Heusler NbCo2Al (Fm-3m) | PBEsol | density of states within about 0.2 eV of the Fermi level 0.377 states/eV per atom | mean Fermi velocity 2.996 10⁵ m/s | largest spin moment on one atom 0.993 μB [observed: ordered moment 0.67 μB (for Co)]
o-MAX TiMo2AlC2 | MACE-MPA-0 (machine-learned potential) | energy of formation -0.5 eV per atom
Pb4CdS4Te (I4/m), +1% [100] uniaxial strain | MACE-MPA-0 (machine-learned potential) | volume 28 Å³ per atom
Fe6PtNi (P4/mmm), P4/mmm ordering, 67% unlike pairs | r2SCAN | volume 12 Å³ per atom
TaCo (Pm-3m) | HSE06 (remark: not the ground state) | volume 15 Å³ per atom
ZrSnSe2S2 (P-4), at 6 gigapascals | HSE06@PBE | computed smallest direct gap 1.746 eV
Ag6Sn (R-3m) | PET-OMat-S (machine-learned potential) | elastic constant C11 125.6 GPa | elastic constant C12 68.60 GPa | elastic constant C13 53.49 GPa | elastic constant C33 138.7 GPa | elastic constant C44 12.38 GPa
ZnSiSe (P3m1) | HSE06 | bulk modulus 58 GPa
KRuO3 (Pm-3m) | optB86b-vdW | density of states within about 0.4 eV of the Fermi level 0.763 states/eV per atom
PbPr2Sc2O7 (I4/mmm) | MACE-MPA-0 (machine-learned potential) | elastic constant C44 19.61 GPa | Poisson's ratio (Hill average) 0.365 | longitudinal speed of sound in a polycrystal 5.538 km/s | transverse speed of sound in a polycrystal 2.557 km/s | elastic Debye temperature 352.1 K
Na6Si2O7 (P2/c), biaxially strained by +2% in the (001) plane | r2SCAN | longest distance from Na to its first shell of neighbours 2.532 Å
Cs3NaTe4 (Immm), uniaxial ε_[001] = +1.6%, ε⊥ = 0 | r2SCAN | computed smallest direct gap 0.976 eV